{"compound": "triclinic Mn1 O4 Tl4", "space_group": "P-1", "method": "PBE+U", "volume [Å³/atom]": 20}
{"compound": "orthorhombic Al2 Hf3 Pt1 Ti3", "space_group": "Amm2", "method": "MACE-MPA-0 (machine-learned potential)", "volume [Å³/atom]": 19}
{"compound": "monoclinic Co1 Fe2 Ni1", "space_group": "P2/m", "system": "under uniaxial strain of -2% in the [010] direction", "method": "EAM (force field)", "volume [Å³/atom]": 11}
{"compound": "B13Ge2", "space_group": "R-3m", "method": "RPBE", "volume [Å³/atom]": 10}
{"compound": "triclinic Ba2 La1 O6 Ru1", "space_group": "P-1", "observed": "volume = 15.59 Å³/atom (diffraction)", "method": "MACE-MPA-0 (machine-learned potential)", "volume [Å³/atom]": 16}
{"compound": "trigonal Au3 Bi2 P1 S6", "space_group": "P-3m1", "method": "DFT-PBE", "volume [Å³/atom]": 21}
{"compound": "hexagonal Mo1 Nb1 S2 Se2", "space_group": "P-6m2", "method": "PBE+D3(BJ)", "volume [Å³/atom]": 19}
{"compound": "hexagonal Ba1 Ca1 O6 V2", "space_group": "P-6m2", "method": "MACE-MPA-0 (machine-learned potential)", "volume [Å³/atom]": 14}
{"compound": "In2GaP2As", "space_group": "P3m1", "method": "DFT (LDA)", "volume [Å³/atom]": 24}
{"compound": "Ni3Sn-type Ti₃In", "method": "SevenNet-l3i5 (machine-learned potential)", "volume [Å³/atom]": 18}
{"compound": "monoclinic KO₃Cl", "observed": "volume = 17.05 Å³/atom (diffraction)", "method": "RPBE", "volume [Å³/atom]": 21}
{"compound": "orthorhombic F4 Ge3 P4 Zn3", "space_group": "Imm2", "method": "DFT-PBE", "volume [Å³/atom]": 19}
{"compound": "tetragonal O3 Sn1 Zr1", "space_group": "P4mm", "method": "DFT-r2SCAN", "volume [Å³/atom]": 14}
{"compound": "D023 HfAl₃", "space_group": "I4/mmm", "system": "under 10 GPa", "method": "DFT-r2SCAN", "volume [Å³/atom]": 16}
{"compound": "B20 CoSi", "space_group": "P2₁3", "method": "GFN1-xTB (tight binding)", "volume [Å³/atom]": 11}
{"compound": "rhombohedral Mo1 Se1 Te1", "space_group": "R3m", "system": "under biaxial strain of +1% in the (0001) plane", "method": "PBE+D3(BJ)", "volume [Å³/atom]": 22}
{"compound": "orthorhombic Si11 Sn1", "space_group": "C222", "system": "under biaxial strain of -0.8% in the (001) plane", "method": "SevenNet-0 (machine-learned potential)", "volume [Å³/atom]": 16}
{"compound": "trigonal Al1 In2 Sb3", "space_group": "P3m1", "method": "DFT-r2SCAN", "volume [Å³/atom]": 33}
{"compound": "trigonal ordered W₀.₅Mo₀.₅Se₂", "space_group": "P-3m1", "system": "under biaxial strain of +0.5% in the (0001) plane", "method": "GFN1-xTB (tight binding)", "volume [Å³/atom]": 19}
{"compound": "rhombohedral Ga2 N1 P1", "space_group": "R3m", "method": "PBE+D3(BJ)", "volume [Å³/atom]": 16}
{"compound": "orthorhombic C1 N4 Nb3 Ti2", "space_group": "Immm", "method": "DFT-PBEsol", "volume [Å³/atom]": 10}
{"compound": "YCd3", "space_group": "Fm-3m", "system": "at 2 GPa", "observed": "YCd3 (Fm-3m) at ambient pressure: volume = 25.45 Å³/atom (diffraction)", "method": "DFT-PBEsol", "volume [Å³/atom]": 21}
{"compound": "orthorhombic P", "space_group": "Cmce", "system": "under biaxial strain of +1.6% in the (010) plane", "observed": "unstrained P (Cmce): volume = 19.03 Å³/atom (293 K, diffraction)", "method": "PBE+D4", "volume [Å³/atom]": 18}
{"compound": "tetragonal Al1 Fe1 La2 O6", "space_group": "P4/mmm", "system": "under 4 GPa", "method": "DFT-PBEsol", "volume [Å³/atom]": 11}
{"compound": "rhombohedral Cl12 In1 K4 Ta1", "space_group": "R-3m", "method": "PET-MAD-S 1.6 (machine-learned potential)", "volume [Å³/atom]": 29}
{"compound": "rhombohedral Ge1 Hf1 Mg2 O6", "space_group": "R3", "system": "under 4 GPa", "method": "SevenNet-l3i5+D3(BJ) (machine-learned potential)", "volume [Å³/atom]": 10}
{"compound": "rhombohedral C1 N1 Ti2", "space_group": "R-3m", "system": "under 7.5 GPa", "method": "GFN1-xTB (tight binding)", "volume [Å³/atom]": 9}
{"compound": "TiSiTaC3", "space_group": "C222", "method": "DFT-PBE", "volume [Å³/atom]": 13}
{"compound": "orthorhombic Br1 In1", "space_group": "Cmcm", "system": "under 3 GPa", "observed": "Br1 In1 (Cmcm) at ambient pressure: volume = 32.67 Å³/atom (diffraction)", "method": "DFT-r2SCAN", "volume [Å³/atom]": 29}
{"compound": "hexagonal Cd1 Rh1", "space_group": "P6₃/mmc", "method": "DFT-PBEsol", "volume [Å³/atom]": 19}
{"compound": "orthorhombic SiSe₂", "system": "under biaxial strain of -1.5% in the (001) plane", "observed": "unstrained SiSe2 (Ibam): volume = 28.25 Å³/atom (diffraction)", "method": "r2SCAN+rVV10", "volume [Å³/atom]": 27}
{"compound": "hexagonal Cu1 P1 Rh1", "space_group": "P-62m", "method": "SevenNet-l3i5 (machine-learned potential)", "volume [Å³/atom]": 13}